DFT results

Q: What does SG4 give for NiFeRh2Zr8 (space group P4212, #90) (under biaxial strain of -1.5% in the (001) plane)?
A: The density of states within about 0.4 eV of the Fermi level is 1.139 states/eV per atom.

Q: What does GGA-PBEsol give for ZrTiNi2Si2 (space group R3m)?
A: The shear modulus (Hill average) is 93.03 GPa, the Young's modulus (Hill average) is 234.7 GPa, the elastic constant C11 is 291.1 GPa, the elastic constant C12 is 99.01 GPa and the elastic constant C13 is 102.9 GPa.

Task: estimate the HSE result for Sn2GeZnSe4 (space group Pm, #6).
Answer: mean electron mass 0.35 m_e

Q: What does HSE give for Ta2Pb2BaO8 (space group R3m, #160)?
A: The calculated band gap is 4.94 eV.

Q: What does GGA-PBEsol give for NiTa3O8 (space group Cm, #8)?
A: The density of states within about 0.4 eV of the Fermi level is 0.281 states/eV per atom, the spin polarisation near the Fermi level is -60.29 % and the largest spin moment on one atom is 1.434 μB.

Task: estimate the GGA-PBEsol result for Ga2Pd9Hf (space group P4/mmm, #123).
Answer: lowest optical phonon at the zone centre (negative if imaginary) 68.31 cm⁻¹

Task: estimate the PET-MAD-S 1.6 (machine-learned potential) result for Na2SrBe2F8 (space group R-3m) (+1.2% shear strain between [11-20] and [1-100]).
Answer: energy relative to the unstrained cell -5.117 meV/atom and shear stress 0.211 GPa

Q: What does GGA-PBEsol give for LaCu3As2 (space group P-3m1)?
A: The calculated band gap is 0.00 eV.

Q: What does GW (G0W0 from PBEsol) give for TaBiBa2O6 (space group R-3, #148) (at p = 2 GPa)?
A: The calculated band gap is 3.51 eV.
Experimentally, TaBiBa2O6 (R-3) has a band gap of 3.2 eV (film, 40 nm, optical absorption).

Q: What does GFN1-xTB (tight binding) give for rocksalt indium phosphide (uniaxially strained by +2.4% along [110])?
A: The energy relative to the unstrained cell is 2.636 meV/atom and the uniaxial stress, positive in tension is 1.802 GPa.

Task: estimate the LDA (VWN) result for NaLuAg2Cl6 (space group R3) (at 6 GPa).
Answer: calculated smallest direct gap 2.610 eV

Task: estimate the PET-OMat-S (machine-learned potential) result for BaGe3Te4 (space group Pm, #6).
Answer: volume 32.6 Å³/atom

Q: What does r²SCAN+rVV10 give for Pt3LuGe (space group P4mm, #99)?
A: The density of states within about 0.2 eV of the Fermi level is 0.350 states/eV per atom.

Task: estimate the GGA-PBEsol result for Ag3Pt5 (space group Amm2, #38) (under biaxial strain of -1% in the (001) plane).
Answer: density of states within about 0.2 eV of the Fermi level 0.785 states/eV per atom, energy relative to the unstrained cell 3.101 meV/atom and mean in-plane stress, positive in tension -3.208 GPa

Q: What does r²SCAN give for FeRuBa2O6 (space group Fm-3m, #225)?
A: The net moment is 0.80 μB/atom.

Task: estimate the EAM (force field) result for Al6Ni5 (space group Immm, #71).
Answer: shear modulus (Hill average) 60.96 GPa, Young's modulus (Hill average) 161.4 GPa, Poisson's ratio (Hill average) 0.324, longitudinal speed of sound in a polycrystal 6.453 km/s, transverse speed of sound in a polycrystal 3.296 km/s and elastic Debye temperature 476.9 K

Q: What does GFN1-xTB (tight binding) give for Ti3PbO7 (space group P21/m, #11) (uniaxially strained by +1.5% along [010])?
A: The volume is 10.7 Å³/atom.

Task: estimate the vdW-DF2 result for Fe4La2AsPN2 (space group Amm2, #38) (in the ferromagnetic phase).
Answer: energy of formation -0.67 eV/atom

Q: What does rSCAN give for PtSnZrSe6 (space group P3m1, #156) (under biaxial strain of +1% in the (0001) plane)?
A: The calculated smallest direct gap is 1.003 eV.

Q: What does r²SCAN give for Sc4GeSe3 (space group Pmmm, #47)?
A: The density is 4.915 g/cm³ and the mean distance to the nearest neighbour is 2.710 Å.

Q: What does PET-MAD-S 1.6 (machine-learned potential) give for Sc2TiCu (space group P4/mmm) (-1.5% uniaxial strain along [001])?
A: The energy relative to the unstrained cell is 0.801 meV/atom and the uniaxial stress, positive in tension is -0.867 GPa.

Q: What does PET-OMat-S (machine-learned potential) give for NbFe2Ni5 (space group I4/mmm) (on the lattice of CrFe2Ni5)?
A: The bulk modulus is 216 GPa.

Q: What does SG4 give for Sn4CuAuCo2 (space group P-3m1, #164)?
A: The calculated band gap is 0.00 eV.

Task: estimate the EAM (force field) result for AlMo4Ti (space group C2/m, #12) (uniaxially strained by -1.5% along [001]).
Answer: volume 16.0 Å³/atom

Task: estimate the GGA-PBEsol result for MnK2GeF6 (space group R-3, #148) (under biaxial strain of +1% in the (0001) plane).
Answer: largest spin moment on one atom 4.507 μB, energy relative to the unstrained cell 0.678 meV/atom and mean in-plane stress, positive in tension 0.948 GPa

Q: What does GGA-PBEsol give for ScCuOTe (space group P4/nmm, #129)?
A: The volume is 16.3 Å³/atom.

Task: estimate the TPSS result for carbon dioxide (space group Fm-3m, #225).
Answer: calculated band gap 0.00 eV

Q: What does rMS-RPBEl give for dizirconium silicide (space group P-62m, #189)?
A: The density of states within about 0.2 eV of the Fermi level is 0.718 states/eV per atom.

Q: What does GGA-PBEsol give for FeGe2 (space group P4/mmm) (spins alternating (110) planes)?
A: The net moment is 0.00 μB/atom.

Task: estimate the PET-OMat-S+D3(BJ) (machine-learned potential) result for Zn3HgSe2Te2 (space group Pmm2, #25).
Answer: shear modulus (Hill average) 20.39 GPa, Young's modulus (Hill average) 54.04 GPa, Poisson's ratio (Hill average) 0.325, longitudinal speed of sound in a polycrystal 3.554 km/s, transverse speed of sound in a polycrystal 1.808 km/s and elastic Debye temperature 201.2 K

Q: What does SevenNet-l3i5 (machine-learned potential) give for WTl4O5 (space group I4, #79) (remark: doubtful)?
A: The shear modulus (Hill average) is 17.07 GPa, the Young's modulus (Hill average) is 42.58 GPa, the elastic constant C11 is 36.38 GPa, the elastic constant C12 is 10.64 GPa, the elastic constant C13 is 17.64 GPa and the elastic constant C33 is 131.2 GPa.

Q: What does OFR2 give for Ga5Ni2RhRu2 (space group R-3m, #166)?
A: The volume is 12.8 Å³/atom.